Simulation summary

## NiAs-type AlAs
GFN1-xTB (tight binding) results
remark: doubtful: it relaxed to a cell whose proportions differ from the given one's by over 8%
volume: 16.8 Å³/atom
measured: AlAs (F-43m): volume 22.67 Å³/atom (diffraction)

## Ba2O6TiZr (Pmm2), under 6 GPa
PET-OMAD-S+D3(BJ) (machine-learned potential) results
volume: 13.0 Å³/atom

## B2NAs (P-6m2)
LDA results
volume: 12.8 Å³/atom

## WRu (R-3m)
SevenNet-l3i5 (machine-learned potential) results
volume: 15.2 Å³/atom

## C2SiV (P3m1)
optB86b-vdW results
volume: 10.9 Å³/atom

## SrPbZr2O6 (Pmm2)
PBE results
volume: 14.8 Å³/atom

## InAu2N (P4/mmm)
LDA results
volume: 21.5 Å³/atom

## C3NZr4 (Pm-3m)
LDA results
volume: 12.3 Å³/atom

## FeSb2Sc6 (P-62m), biaxially strained by -3% in the (0001) plane
PET-OMAD-S (machine-learned potential) results
volume: 20.5 Å³/atom
measured: unstrained FeSb2Sc6 (P-62m): volume 21.81 Å³/atom (diffraction)

## F6RbSb (R-3)
AM05 results
volume: 17.8 Å³/atom

## SeTeZn2 (R3m), +2% uniaxial deformation along [0001]
Stillinger-Weber (force field) results
volume: 25.9 Å³/atom

## W3GeSi5 (Cm)
PBE results
volume: 13.9 Å³/atom

## HgLi3 (Fm-3m), biaxially strained by -0.8% in the (110) plane
PBEsol results
volume: 16.9 Å³/atom
measured: unstrained HgLi3 (Fm-3m): volume 17.65 Å³/atom (diffraction)

## PbCdS2 (I4/mcm)
PBE results
volume: 23.2 Å³/atom

## Nb3O8Ti (Immm), under 8 GPa
r²SCAN results
volume: 11.1 Å³/atom

## O2V (Pmc21), biaxially strained by +1.5% in the (001) plane
PBE results
remark: not the ground state
volume: 11.1 Å³/atom
measured: unstrained O2V (P21/c): volume 9.79 Å³/atom (diffraction)

## GeSi3C3Sn (Cm), +0.75% biaxial strain in the (001) plane
PBEsol results
volume: 14.1 Å³/atom

## Ca2HfSnO6 (P4/mmm)
PBEsol results
volume: 13.2 Å³/atom

## scheelite-type AgO4Tc, +2% uniaxial deformation along [001]
PBE results
volume: 14.6 Å³/atom
measured: unstrained AgO4Tc (I41/a): volume 13.84 Å³/atom (100 K, diffraction)

## CdO3Sn (C2/m)
r²SCAN results
volume: 13.4 Å³/atom

## MgCu2SiSe4 (Pmn21), -3% uniaxial strain along [100]
r²SCAN results
volume: 21.7 Å³/atom
measured: unstrained MgCu2SiSe4 (Pmn21): volume 21.98 Å³/atom (293 K, diffraction)

## Cu2F4Mn (P4122)
PBE+U results
volume: 15.1 Å³/atom

## Ge3Se4Sn (Cmmm)
PBE results
volume: 23.9 Å³/atom

## TaW3Si8 (I4/mmm)
PBE results
volume: 13.9 Å³/atom